First-principles data

Compound	Space group	Case	Method	Remark	Highest-frequency Γ mode without LO–TO splitting [cm^-1]	observed
CsY₂TlTe₄	#187	-	r²SCAN	without LO-TO splitting	191	-
CdBe₂Zn₂Se₅	#160	-	SevenNet-l3i5 (machine-learned potential)	without LO-TO splitting	525	-
Y₄MoAl₃	#139	-	PET-OMat-S (machine-learned potential)	without LO-TO splitting	253	-
LaHfN₂	#166	-	PBEsol	without LO-TO splitting	565	-
Hg₂Cd₃S₄Se	#160	+1% biaxial strain in the (0001) plane	Stillinger-Weber (force field)	without LO-TO splitting	370	-
Al₃SeS	#10	-	PBEsol	without LO-TO splitting	388	-
In₃GaP₃As	#8	-2.4% biaxial strain in the (001) plane	r²SCAN	without LO-TO splitting	369	-
Y3Zn2In	P4/mmm	-	LDA	without LO-TO splitting	159	-
IrRh₂Pt	#119	-	SevenNet-0 (machine-learned potential)	without LO-TO splitting	159	-
TiAl2Si	I4/mmm	-	PBEsol	without LO-TO splitting	389	-
wurtzite GaAs	-	+3% biaxial strain in the (11-20) plane	Tersoff (force field)	without LO-TO splitting	332	GaAs (P63mc): highest zone-centre phonon 267 cm⁻¹ (nanostructure, Raman scattering at room temperature)
Mg2Hg4Se5Te	P3m1	-	PET-OMAD-S (machine-learned potential)	without LO-TO splitting	274	-
NaLaBi2O6	R3	-	PBEsol	without LO-TO splitting	500	-
Hf₂V₂CN₂	#44	-	MACE-MPA-0 (machine-learned potential)	without LO-TO splitting	656	-
TiMo₂B₄	#71	-	PBEsol	without LO-TO splitting	840	-
YRh3Ga2	P6/mmm	-	HSE06	without LO-TO splitting	304	-
BeHg₅Se₄Te₂	#156	-	r²SCAN	without LO-TO splitting	464	-
NbWRu₆Si₄	#139	-	r²SCAN	without LO-TO splitting	424	-
NaSbSe₂	#166	+0.75% biaxial strain in the (11-20) plane	HSE06	without LO-TO splitting	195	-
LaNiGe	#187	-	PBEsol	without LO-TO splitting	242	-
InP	P4/nmm	-	r2SCAN+D3(BJ)	without LO-TO splitting	258	InP (zincblende, F-43m): highest zone-centre phonon 308.2 cm⁻¹ (4.2 K, quoted from earlier work)
GeSc2Te4	R-3m	-	r2SCAN+rVV10	without LO-TO splitting	250	-
Fr₃LuF₆	#87	-	PET-MAD-S 1.6+D3(BJ) (machine-learned potential)	without LO-TO splitting	454	-
GdScO₃	#62	+3% uniaxial strain along [100]	PBEsol	without LO-TO splitting	639	unstrained GdScO3 (Pnma): highest zone-centre phonon 669 cm⁻¹ (single crystal, polarized Raman scattering at room temperature)